DFT results

rutile MgF2 (No. 136), uniaxially strained by +2% along [001], zero transverse strain | HSE06 | calculated min. direct gap 9.161 eV [measured: unstrained MgF2 (P42/mnm): band gap = 12.4 eV (reflectance)]
CaCAs2 (No. 166) | PBEsol | harmonic average of the effective mass of holes over crystal directions 0.172 m₀ | C11 30.88 GPa | C12 24.67 GPa | C13 27.04 GPa | C33 61.99 GPa
cubic BaCl2 | PBEsol (remark: doubtful: the result may have an error that comes from the set-up or the analysis) | average electron effective mass 0.69 m₀
titanium tantalum carbide (TiTaC2) (No. 123) | r2SCAN | ρ(300 K) 15.3 μΩ cm